Q: What does r2SCAN give for the (21-30) surface of Lu2In (P63/mmc)?
A: The vacuum work function is 3.56 eV.

Q: What does HSE06 give for CdGa4Bi4S (R3m)?
A: The computed band gap is 0.00 eV.

Task: estimate the r²SCAN+U result for Cu₂Mn(AsO₄)₂ (P1̄, #2).
Answer: bulk elastic modulus 99 GPa

Task: estimate the r²SCAN, from the optical spectrum result for LaNi4Rh (Cmmm).
Answer: Drude plasma energy ħω_p 3.76 eV

Q: What does r2SCAN give for the (100) surface of spinel MgRh2O4 (Fd-3m)?
A: The γ_surf is 1.66 J/m2.

Task: estimate the r2SCAN result for Ti(SeO₃)₂ (P2₁/c, #14).
Answer: ΔEf -1.64 eV per atom

Q: What does r²SCAN+rVV10, with independent particles give for Zr₂Se₂S (Fddd, #70)?
A: The extinction coefficient κ of the film at a wavelength of 365 nm is 1.03 and the n_film(365 nm) is 2.58.

Q: What does r²SCAN+rVV10 give for chalcopyrite Ga₂SbAs?
A: The modulus of rigidity (G) is 41 GPa and the Young's modulus E is 101 GPa.

Q: What does r2SCAN give for LaMnN₂ (Pmmn, #59)?
A: The atomic volume is 13.4 Å³ per atom.

Q: What does r²SCAN+rVV10 give for RbMg4P3 (P4/mmm)?
A: The ρ_calc is 2.39 g/cm3, the decomposition energy ΔEd (compound minus competing phases) is 25 meV/atom and the crystal binding energy relative to isolated atoms is 3.13 eV per atom.

Task: estimate the linear response in r²SCAN result for Sc₂Nb₃Ge₃ (Amm2, #38).
Answer: electron-phonon mass enhancement parameter λ 0.37

Q: What does HSE06 give for CaY₂Te₄ (P2/m, #10)?
A: The computed minimum direct energy gap is 1.22 eV.

Task: estimate the r²SCAN with the gap of HSE06, with independent particles result for Sm₆WO₁₂ (R3̄, #148).
Answer: extinction coefficient κ of the film at a wavelength of 193 nm 0.50 and n_film(193 nm) 2.13

Task: estimate the r2SCAN result for Ti2GaC MAX phase (P63/mmc).
Answer: atomic volume 13.6 Å³ per atom

Task: estimate the r²SCAN+U result for manganese(III) fluoride (C2/c, #15).
Answer: atomic volume 12.7 Å³ per atom
In the lab, it shows a volume of 12.55 Å³/atom (diffraction).

Task: estimate the r²SCAN+rVV10 result for NaCo₂(SeO₄)₂(OH)·H₂O (Cm, #8).
Answer: ΔEf -1.13 eV per atom

Q: What does r2SCAN give for Na₃BeAlSi₂O₈ (P2₁2₁2, #18)?
A: The net magnetic moment μ is 0.00 Bohr magnetons per atom.

Q: What does r²SCANh give for Dy₁₂Ge₅S₂₈ (P1, #1) (remark: 4f levels left out)?
A: The computed band gap is 1.96 eV.

Q: What does r2SCAN give for FeAl (P4/mmm)?
A: The saturation magnetization is 0.00 T, the spin polarization ratio at the Fermi energy (absolute value) is 0.00 % and the energetic preference for ferromagnetism over the lowest-lying alternative ordering is -180 meV per magnetic atom.

Task: estimate the r2SCAN result for Sc₅Si₄ (P4₁2₁2, #92).
Answer: net magnetic moment μ 0.00 Bohr magnetons per atom

Task: estimate the r²SCAN+U result for the (010) surface of TlBa2FeO5 (C2/c) (remark: may be polar).
Answer: γ_surf 1.00 J/m2

Task: estimate the r2SCAN result for a (510)-oriented MgZn₄O₅ surface (Cmc2₁, #36).
Answer: γ_surf 1.19 J/m2

Q: What does r2SCAN give for Sr2SnO4 (Pbam)?
A: The ρ_calc is 5.73 g/cm3, the decomposition energy ΔEd (compound minus competing phases) is 36 meV/atom and the crystal binding energy relative to isolated atoms is 5.21 eV per atom.

Q: What does r2SCAN give for LiAlSe2 (Pna21)?
A: The ρ_calc is 3.42 g/cm3, the decomposition energy ΔEd (compound minus competing phases) is -101 meV/atom and the crystal binding energy relative to isolated atoms is 3.83 eV per atom.

Q: What does r2SCAN give for Pd₄Se (P4̄2₁c, #114)?
A: The ΔEf is -0.17 eV per atom.

Task: estimate the Boltzmann equation in r²SCAN result for Mo2O3 (R-3c) (remark: without scattering by electrons).
Answer: ratio of maximum to minimum directional lattice thermal conductivity at 300 K from the Boltzmann transport equation with the r2SCAN functional 1.41, lattice thermal conductivity along the least conductive direction at 300 K (BTE, r2SCAN) 34.46 W/(m K) and r²SCAN-calculated mean κph at 300 K 39.12 W/(m K)

Task: estimate the r2SCAN result for LaTiOSe₂ (C2/m, #12).
Answer: ρ_calc 6.04 g/cm3, decomposition energy ΔEd (compound minus competing phases) 18 meV/atom and crystal binding energy relative to isolated atoms 5.74 eV per atom

Q: What does r2SCAN give for YMn₂O₆ (P3̄1m, #162)?
A: The largest atomic magnetic moment is 2.30 μ_B, the saturation magnetization is 0.58 T, the spin polarization ratio at the Fermi energy (absolute value) is 100 % and the energetic preference for ferromagnetism over the lowest-lying alternative ordering is 9 meV per magnetic atom.

Q: What does HSE06 give for BaSb₂O(BO₃)₂ (Cmcm, #63)?
A: The computed band gap is 4.23 eV.

Task: estimate the r2SCAN result for Hf₄NiP (P4/mcc, #124).
Answer: atomic volume 17.8 Å³ per atom

Task: estimate the Boltzmann equation in the hybrid HSE06, with Mg's mass set to 200 result for MgPt3O6 (Cmmm) (temperature: 300, mass of: Mg, mass: 200.0).
Answer: average κL at 300 K (HSE06 BTE, one element's mass modified) 17.90 W/(m K), lattice thermal conductivity along the most conductive direction at 300 K from the Boltzmann transport equation (HSE06, atomic mass of one element changed) 26.96 W/(m K), smallest principal value of the HSE06 BTE lattice thermal conductivity tensor at 300 K with the mass of one element artificially altered 11.96 W/(m K), lattice thermal conductivity anisotropy ratio κ_max/κ_min at 300 K (BTE, HSE06, one element's mass changed) 2.25, isotopically pure κ_lat at 300 K (orientational average, phonon BTE, HSE06, mass substitution on one element) 18.62 W/(m K) and mean frequency-normalised phonon broadening at 300 K from HSE06 Boltzmann transport with one element's atomic mass artificially changed 1.10 %

Task: estimate the r2SCAN result for Rb₂TiTeO₆ (Fm3̄m, #225).
Answer: ΔEf -1.98 eV per atom